Formula	Space group	Functional	Remark	Calculated bandgap [eV]	expt.
Ba₅B₄O₁₀F₂	C2/c	DD-r²SCANH with spin-orbit coupling	-	8.24	-
Sc₅Pt₂Au₃Sn₃Sb₂	Imm2	HSE06 hybrid DFT	-	0.51	-
β-CaSiO₃	P1̄	r2SCAN meta-GGA	-	5.57	-
Mg₅GeS₆	P3̄m1	HSE06+D3	-	2.09	-
RaNbO₃	P6₃/mmc	HSE06 hybrid DFT	-	1.06	-
NOF	Pnma	r²SCAN+rVV10	-	3.28	-
LuCo₂Si₂	P4/nmm	r2SCAN meta-GGA	-	0.00	-
Al₂BiAs	I4̄2d	HSE06+D3	-	1.49	-
LaBi2Te4I	P63mc	HSE06 hybrid DFT	-	1.37	-
wurtzite BP	P63mc	GW (G0W0 from r²SCAN)	-	1.90	BP (adamantine, F-43m): band gap = 2.0 eV (300 K)
Sr₆La₂Al₄O₁₅	C2	HSE06 hybrid DFT	-	5.34	-
LaCuSi₂	Cmcm	r2SCAN meta-GGA	-	0.00	-
Na₇BiMg₂HgTeO₁₂	C2	HSE06 hybrid DFT	-	2.68	-
Mg₃ZnSb₈	C222	HSE06 hybrid DFT	-	1.21	-
scheelite ZrGeO₄	-	r2SCAN meta-GGA	-	4.54	-
SiN₂S₃O₁₄	P321	rev-vdW-DF2	-	1.47	-
La₂BiTh₂O₃NTe	Pm	HSE06 hybrid DFT	-	0.86	-
CoBO₃	P6₃22	HSE06 hybrid DFT	-	3.19	-
CsYHf₂Te₆	Cmc2₁	r²SCAN+rVV10	-	0.66	-
Nb6GaAl	Pm-3	r2SCAN meta-GGA	-	0.00	-
CsBiUO₆	Imma	HSE06 hybrid DFT	-	2.37	-
V₂W₃O₁₄	P2/c	r²SCAN+U	-	1.96	-
GeAs	Pbam	HSE06 hybrid DFT	-	1.65	GeAs (monoclinic layered, C2/m): band gap = 0.8 eV (single crystal, 77 K, scanning tunnelling spectroscopy)
Mg₃VS₄	P6₃/mmc	HSE06 hybrid DFT	-	3.32	-
calcite-type AlBO3	R-3c	GW (G0W0 from r²SCAN)	-	9.45	-
MoOF₄	P4/n	G0W0 with spin-orbit coupling	-	7.30	-
Sr₄Zr₃O₁₀	Pbca	HSE06 hybrid DFT	-	5.30	-
NdGeTaO6	P312	r²SCANh	4f levels left out	4.95	-
AlTaO4	Cmmm	HSE06 hybrid DFT	-	3.49	-
Y₂Be₂SiO₇	P4̄2₁m	HSE06 hybrid DFT	-	7.00	-
AlH₂SI₃	P2₁	HSE06 hybrid DFT	-	4.40	-
NaAsSeS	Cc	HSE06 hybrid DFT	-	1.56	-